DFT results

CaIrF6 [R-3] by r²SCAN => shear modulus G 12 GPa, modulus of elasticity 29 GPa
BaMnTeO6 [P312] by r²SCAN => min ω_opt(Γ) 94 1/cm
Zr6Ge2O [P4/mnc] by r²SCAN => net magnetic moment μ 0.00 Bohr magnetons per atom
TiNbO4 [Cmmm] by GGA-PBEsol => density 5.15 g cm⁻³, energy above the convex hull of competing phases 19 meV/atom, electronic DOS g(EF) 0.64 per eV per atom
Zr3SnO8 [P-43m] by r²SCAN => ion-clamped dielectric constant (r²SCAN) 5.00
RhBe [Pm-3m], (110) surface by r²SCAN => workfunction 4.89 eV
K2Na3SiP3 [Pnma], element: P, hole: whole by r²SCAN, with a whole hole => first-inflection energy of the phosphorus K absorption edge with a full 1s core hole 2141.8 eV, energy of the first absorption maximum at the phosphorus K edge in the full-core-hole (FCH) approximation 2143.1 eV, σ_abs at the first P K-edge XAS peak (FCH) 0.096 Mb, energy of the strongest P K-edge peak (full core hole) 2147.3 eV
PrCu2Si2 [I4/mmm] by r²SCAN+rVV10 => bandwidth of hyperbolic dispersion 0.00 eV, CIE 1976 a,b chroma 3, L* 76, color coordinate a* 3, CIELAB yellow-blue coordinate b* 2, lowest principal plasma energy 5.26 eV
lanthanum mononitride [R3m] by r²SCAN => volume 18.8 Å³ per atom [experiment: LaN (Fm-3m): volume 18.50 Å³/atom (diffraction)]
HAsO2 [Pna21] by r²SCAN => ion-clamped dielectric constant (r²SCAN) 3.28
LiV4O10 [P1] by r²SCAN+U (remark: the magnetic order is undecided) => net magnetic moment μ 0.00 Bohr magnetons per atom
cesium hexafluorostannate(IV) [P-3m1], (01-12) face by r²SCAN => surface energy per unit area 0.18 J m⁻²
Fe2Pt [I4/mmm], (102) face by r²SCAN => workfunction 4.51 eV
LiBiPd2O4 [P4/nmm], (001) face by r²SCAN => surface energy per unit area 0.67 J m⁻²
rhodium monoarsenide [Pnma] by r²SCAN => phonon-limited resistivity at room temperature along the most conductive direction (r2SCAN, with any spin-orbit correction) 40.69 μΩ·cm
In2BiTe [R-3m] by r²SCAN, intrinsic part, bands filled at 300 K => SHC for spin along the spin-current direction (r2SCAN) 70 ħ/e S/cm, spin-Hall conductivity (SHC) at the r²SCAN level 314 ħ/e S/cm
HgBeTe2 [I-42d], temperature: 300, bands: hse06, doping: 18 by Boltzmann transport at a constant relaxation time (r²SCAN's bands fitted to HSE06's, with spin-orbit coupling) => Seebeck coefficient at room temperature and an electron concentration of 10¹⁸ cm⁻³ in the constant relaxation time approximation -359 uV/K, conductivity mass m_cond at room temperature and an electron density of 10¹⁸/cm³ 0.21 mₑ, Fermi surface complexity factor at an electron concentration of 10¹⁸ cm⁻³ and 300 K 2.2, maximum n-type power factor at room temperature (τ = 10 fs) 15.9 μW/(cm K²), doping-optimised n-type power factor along the most favourable axis at room temperature for a 10 fs scattering time 22.1 μW/(cm K²), best-to-worst-axis S²σ ratio at room temperature, at the electron concentration that maximises the best-axis S²σ 6.0
Tl2CdGeTe4 [I-42m] by r²SCAN, on the structure from HSEsol => electronic contribution to the dielectric constant (r2SCAN) 12.06
NaMgSb [P4/nmm] by G0W0 with spin-orbit coupling => theoretical VBM–CBM gap 1.85 eV
WRh2Zn [P4/mmm] by r²SCAN => shear modulus G 120 GPa, modulus of elasticity 309 GPa
koutekite (Cu5As2) by r²SCAN+rVV10 => bandwidth of hyperbolic dispersion 0.00 eV, CIE 1976 a,b chroma 6, L* 76, color coordinate a* -3, CIELAB yellow-blue coordinate b* -6, lowest principal plasma energy 4.74 eV
wurtzite cadmium(II) sulfide, temperature: 300, mass of: Cd, mass: 65.4 by Boltzmann equation in r²SCAN, with Cd's mass set to 65.4 => directionally averaged κL at room temperature from the r2SCAN phonon BTE with one element's mass altered 15.68 W/mK, lattice thermal conductivity along the most conductive direction at room temperature (BTE, r2SCAN, atomic mass of one element changed) 16.82 W/mK, smallest principal component of the lattice thermal conductivity tensor at room temperature from the Boltzmann transport equation with r²SCAN and a modified mass for one element 15.11 W/mK, ratio of κph along the most conductive direction to that along the least conductive at room temperature with one element assigned a different mass (Boltzmann transport, r²SCAN meta-GGA) 1.11, isotopically pure average lattice thermal conductivity at room temperature (r2SCAN, BTE, one element's mass changed) 16.24 W/mK, mean relative phonon linewidth at room temperature (BTE, r2SCAN, one element's mass changed) 1.68 %
RaAl(BO3)F2 [P-62c] by r²SCAN => volume 12.8 Å³ per atom
PtAu2Sn4 [R-3m], (10-14) surface by r²SCAN+rVV10 => workfunction 4.47 eV
chalcopyrite silver gallium diselenide [I-42d] by r²SCAN => lattice thermal conductivity κa at room temperature from r2SCAN BTE calculations 0.85 W/mK, b-axis lattice thermal conductivity at room temperature from the Boltzmann transport equation with r2SCAN 0.85 W/mK, lattice contribution to the c-axis thermal conductivity at room temperature from Boltzmann transport theory at the r2SCAN level 0.74 W/mK, phonon mean free path at 50% cumulative lattice thermal conductivity at room temperature (BTE, r2SCAN) 8.1 nm, mean κ_lat at room temperature with no phonon–isotope scattering (r2SCAN phonon BTE) 0.82 W/mK, relative weight of four-phonon processes in the scattering of heat-conducting phonons at room temperature (r2SCAN Boltzmann transport) 34.8 % [experiment: thermal conductivity 1.1 W/(m K) (single crystal, in the basal plane), thermal conductivity 1 W/(m K) (single crystal, along c)]
PKU-5 (Al4B6O15) by Slack's formula on r²SCAN's elastic constants => Slack-model lattice thermal conductivity κL at room temperature 13.07 W/mK
Sr2GaSbO6 [R-3], temperature: 300 by r²SCAN => r2SCAN Boltzmann-transport lattice thermal conductivity κl along the best-conducting direction at room temperature 2.98 W/mK, mean κ_lat at room temperature with no phonon–isotope scattering (r2SCAN phonon BTE) 2.71 W/mK, relative weight of four-phonon processes in the scattering of heat-conducting phonons at room temperature (r2SCAN Boltzmann transport) 19.2 %, phonon mean free path at 50% cumulative lattice thermal conductivity at room temperature (BTE, r2SCAN) 2.1 nm, lattice thermal conductivity κa at room temperature from r2SCAN BTE calculations 2.57 W/mK, b-axis lattice thermal conductivity at room temperature from the Boltzmann transport equation with r2SCAN 2.57 W/mK
Li4Co3Fe(PO4)4 [Pm] by r²SCAN+U => density 3.72 g cm⁻³, energy above the convex hull of competing phases 1 meV/atom
WMoB2 [Amm2] by r²SCAN => net magnetic moment μ 0.00 Bohr magnetons per atom
Au2InGa2 [P6_3/mmc], start: PBEsol by G0W0@PBEsol => electron lifetime at 2 eV (G0W0 on PBEsol) 11.8 fs, electron inelastic mean free path at 2 eV (G0W0 on top of PBEsol) 11.9 nm, G0W0/PBEsol hot-hole lifetime at 2 eV 9.2 fs, hole IMFP at 2 eV from PBEsol-based G0W0 8.2 nm, electron inelastic mean free path at 5 eV (G0W0 on top of PBEsol) 2.5 nm
Ag2InGaO4 [P2/m] by r²SCAN => volume 13.3 Å³ per atom
Zr4Ga5 [I4/mmm] by r²SCAN => λL (clean limit) 65 nm, ξ0 (clean limit, r2SCAN + any SOC correction) 744 nm, λ⟨ω²⟩ (r2SCAN, with any SOC correction) 141 meV², logarithmic average phonon frequency ω_log in r2SCAN, including any spin-orbit correction 15.3 meV